First-principles data

Experiment gives BPO4 (I-4) a refractive index of 1.597 (high-cristobalite type, at 589 nm, mean index) and a size of the birefringence of 0.0056 (at 589 nm).
Q: What does revPBE give for cristobalite-type BPO4 (space group I-4) (remark: of the electrons alone, at long wavelengths)?
A: The refractive index (RI) is 1.60 and the optical anisotropy Δn is 0.00582.

In the lab, Na2MoO4 (Fd-3m) shows a = 9.109 Å (298 K, time-of-flight neutron powder diffraction).
Task: estimate the rev-vdW-DF2 result for α-Na2MoO4.
Answer: unit-cell edge length a 9.118 Å